Q: What does revTPSS give for CdY2Se4 (P3m1) (at 0.5 GPa)?
A: The average electron effective mass is 0.79 mₑ.

Task: estimate the WC result for WHfO5 (Pmc21).
Answer: average electron effective mass 1.64 mₑ

Q: What does PBE give for Heusler FeCo2Ge (Fm-3m)?
A: The atomic volume is 12 Å³ per atom.

Q: What does PBEsol give for CuAgPd2 (Fm-3m)?
A: The lowest Γ-point phonon frequency excluding acoustic modes (imaginary reported as negative) is 144.4 cm-1.

Task: estimate the PBE result for Ti4CN3 (C2/m) ((010) biaxial strain, ε = +1%).
Answer: unit-cell parameter a 10.12 Å, cell length b 3.000 Å, unit-cell parameter c 5.278 Å, theoretical density 5.167 g cm⁻³, mean distance to the closest neighbouring atom 2.132 Å and min. Ti–1NN distance 2.130 Å

Task: estimate the PBE result for Sn2Cu3Ni3 (R-3m).
Answer: unit-cell parameter a 4.272 Å, unit-cell parameter c 20.97 Å, theoretical density 9.083 g cm⁻³ and mean distance to the closest neighbouring atom 2.559 Å

Q: What does r2SCAN give for TaHfSi (Pnma) (remark: doubtful: it includes the strain energy of another functional's geometry)?
A: The formation enthalpy is -0.7 eV atom⁻¹.

Q: What does WC give for L10 CuAu (at 1.5 GPa)?
A: The atomic volume is 14 Å³ per atom.
Experimentally, CuAu (P4/mmm) at ambient pressure has a volume of 14.39 Å³/atom (diffraction).

Q: What does r2SCAN give for PbMgSe2 (R3m)?
A: The average electron effective mass is 0.48 mₑ.

Q: What does PBE give for AuNa5O2S (P4/mmm) ((001) biaxial strain, ε_∥ = -2.4%, ε_⊥ = 0)?
A: The average electron effective mass is 0.49 mₑ.

Q: What does MACE-MPA-0 (machine-learned potential) give for FeCo2Ni4Au (Pmm2) (-2% biaxial strain in the (100) plane)?
A: The strain energy is 8.050 meV/atom and the average in-plane stress (σ_xx + σ_yy)/2 (tensile > 0) is -5.607 GPa.

Q: What does PBE+D3(BJ) give for GeSSe (P21/m)?
A: The DOS within ~0.2 eV of E_F is 0.122 states/eV per atom, the G_VRH is 23.13 GPa, the modulus of elasticity (Hill average) is 57.96 GPa and the ν (Hill average) is 0.253.

Q: What does PBEsol give for potassium bismuthide (K3Bi) (Fm-3m) (at 2 GPa)?
A: The atomic volume is 35 Å³ per atom.
Experimentally, K3Bi (P63/mmc) at ambient pressure has a volume of 45.17 Å³/atom (diffraction).

Q: What does PBEsol give for ZrTaC2 (R-3m) (+2% uniaxial strain along [0001], other dimensions held)?
A: The DOS within ~0.2 eV of E_F is 0.290 states/eV per atom, the Fermi-surface average of v_F is 7.168 10⁵ m/s, the strain energy is 7.326 meV/atom and the σ (uniaxial, tension positive) is 10.09 GPa.

Task: estimate the PBEsol result for RhO2 (P42/mnm) (+0.75% uniaxial strain along [110]).
Answer: atomic volume 10 Å³ per atom

Q: What does PBE give for ordered Sc0.6In0.4N (C2/m) (uniaxial strain ∥ [001]: +0.5%)?
A: The strain energy is 0.329 meV/atom and the σ (uniaxial, tension positive) is 1.646 GPa.

Q: What does PBEsol give for AlNi2PtCu4 (R-3m) (at 3 GPa)?
A: The atomic volume is 12 Å³ per atom.

Task: estimate the PBE result for CoAg (Amm2).
Answer: unit-cell parameter a 4.589 Å, cell length b 2.709 Å, unit-cell parameter c 4.695 Å, theoretical density 9.489 g cm⁻³ and mean distance to the closest neighbouring atom 2.709 Å

Q: What does HSE06@PBE give for CdZn2Se3 (P3m1) (P3m1 order with 17% unlike pairs)?
A: The calculated smallest valence-to-conduction band gap at the same k-point is 1.605 eV.

Q: What does MACE-MPA-0 (machine-learned potential) give for Mg6S4TeSe (R3)?
A: The G_VRH is 14.78 GPa, the modulus of elasticity (Hill average) is 40.06 GPa, the C11 is 69.78 GPa, the C12 is 43.28 GPa, the C13 is 30.73 GPa and the C33 is 67.32 GPa.

Task: estimate the PBEsol+D3 result for kyanite (Al2SiO5) (at 3 GPa).
Answer: calculated smallest valence-to-conduction band gap at the same k-point 5.911 eV
Experimentally, Al2SiO5 (kyanite, P-1) at ambient pressure has a band gap of 9.4 eV (300 K, normal-incidence specular reflectance).

Task: estimate the PBE result for PtK2C2 (P-3m1) (sheared by +5.4% between the [11-20] and [1-100] axes).
Answer: strain energy 2.473 meV/atom and shear stress τ 0.597 GPa

Q: What does RPBE give for SrNbPS6 (P312) (on the lattice of SrNbSbS6) (remark: doubtful)?
A: The DOS within ~0.2 eV of E_F is 0.174 states/eV per atom.

Q: What does LAK give for ordered Cd0.25Zn0.75O (Cm) (remark: doubtful: it includes the strain energy of another functional's geometry)?
A: The formation enthalpy is -1.6 eV atom⁻¹.